According to DFT-PBEsol, AuAgCs6Se2 in P-6m2 has a calculated band gap of 1.7 eV. According to DFT-PBEsol, SrS4 in C2/c has a density of 3.342 g/cm³, a mean distance to the nearest neighbour of 2.209 Å, a lattice constant a of 6.054 Å, a lattice constant b of 9.406 Å, a lattice constant c of 7.535 Å and a β of the conventional cell of 90.19 °. At the EAM (force field) level, PtPd2W in I4/mmm shows a lowest optical phonon at the zone centre (negative if imaginary) of 98.54 cm⁻¹. According to BEEF-vdW, ScAuLiAl in F-43m (remark: doubtful: the gap is so narrow that the bands may be inverted) has a mean electron effective mass of 0.72 m_e. At the WC level, TiZr2TaN2 in Amm2 shows a density of states within about 0.2 eV of the Fermi level of 0.436 states/eV per atom. According to DFT-r2SCAN, Na6FeS4 in P63mc has a net magnetic moment of 0.4 μB/atom. At the r2SCANh level, CdMg4S3Te2 in Imm2 shows a calculated smallest direct gap of 2.623 eV. According to LC-ωPBE, TiCaF6 in R-3 has a calculated band gap of 12.9 eV. At the DFT-PBEsol level, Al5Rh2Ti in Cm shows a formation energy of -0.5 eV/atom. According to DFT-PBEsol, BaSn2O3 in C2/c has a hole mass (harmonic mean over directions) of 0.723 m_e. At the rev-vdW-DF2 level, V3Se4Te2 in P3m1 (no spin) shows a lattice constant a of 3.379 Å, a lattice constant c of 19.94 Å, a density of 6.097 g/cm³ and a mean distance to the nearest neighbour of 2.557 Å. According to WC, ordered Hf0.5Zr0.5C in P63/mmc has a density of states within about 0.4 eV of the Fermi level of 0.187 states/eV per atom. According to DFT-r2SCAN, PdIr3GeSi3 in R3 has a density of states within about 0.2 eV of the Fermi level of 0.300 states/eV per atom. According to DFT-r2SCAN, Cd5ZnSTe5 in P3m1 has a hole mass (harmonic mean over directions) of 0.270 m_e. According to MACE-MPA-0 (machine-learned potential), VSe in Cmcm (uniaxial strain ∥ [010]: -1.5%) (remark: doubtful: it relaxed to a cell whose proportions differ from the given one's by over 8%) has an energy relative to the unstrained cell of 0.167 meV/atom and a uniaxial stress, positive in tension of -0.219 GPa. In the lab, Pb2GeS4 (P21/c) shows a volume of 25.22 Å³/atom (diffraction). At the MACE-MPA-0 (machine-learned potential) level, Pb2GeS4 in P21/m shows a volume of 26 Å³/atom. At the r2SCAN+D3(BJ) level, C3HBrTe3 in P21/c (under 4 GPa pressure) shows a volume of 20 Å³/atom. According to HSEsol, Mo2Ru7Co in P3m1 has a density of states within about 0.2 eV of the Fermi level of 0.648 states/eV per atom, a spin polarisation near the Fermi level of 1.05 % and a largest spin moment on one atom of 2.050 μB. At the WC level, Fe2TaB4 in Immm shows a density of states within about 0.2 eV of the Fermi level of 0.566 states/eV per atom, a spin polarisation near the Fermi level of -55.74 % and a largest spin moment on one atom of 0.931 μB. At the SevenNet-0 (machine-learned potential) level, Cs2SnH5F in I4mm shows a formation energy of -0.6 eV/atom. According to TPSS, RuS2 in P63/mmc (remark: doubtful: it includes the strain energy of another functional's geometry) has an energy relative to the pyrite structure of 398.6 meV/atom. According to PET-OMat-S (machine-learned potential), ordered PdGe1.5Si0.5 in Aem2 has a formation energy of -0.2 eV/atom. According to DFT-HSE06, MgSc2Co in P4/mmm has a net magnetic moment of 0.3 μB/atom. At the DFT (LDA) level, MnTaSe5 in P21/m (FM ordering) shows a density of states within about 0.4 eV of the Fermi level of 0.487 states/eV per atom, a spin polarisation near the Fermi level of 0.54 % and a largest spin moment on one atom of 3.286 μB. At the DFT-r2SCAN level, Sn8S4SeTe3 in C2/m (uniaxial strain ∥ [001]: +1%) shows an energy relative to the unstrained cell of 0.421 meV/atom and a uniaxial stress, positive in tension of 0.507 GPa. At the DFT-HSE06 level, Sr2IrAl2 in C2/m (on the lattice of Sr2IrGa2) shows a calculated band gap of 0.0 eV. At the DFT-HSE06 level, Sn2TiY3N2 in P3m1 shows a calculated band gap of 0.0 eV. At the DFT-PBEsol level, Y2Fe2O5 in P42/m shows a formation energy of -2.5 eV/atom. Experiment gives NbSrO3 (Pnma) a volume of 13.07 Å³/atom (diffraction). According to optB86b-vdW, cubic NbSrO3 has a volume of 13 Å³/atom. At the PET-OMat-S (machine-learned potential) level, Mg3Ni in Pm-3m shows a bulk modulus of 61 GPa. According to DFT-r2SCAN, Ni3Pt4Pd in I4/mmm (+1.5% (110) biaxial strain) has a density of states within about 0.2 eV of the Fermi level of 0.891 states/eV per atom, a spin polarisation near the Fermi level of -56.79 % and a largest spin moment on one atom of 1.040 μB. According to mTASK, ordered Al0.5Ga0.5Br3 in Fm-3m has a density of states within about 0.2 eV of the Fermi level of 0.287 states/eV per atom.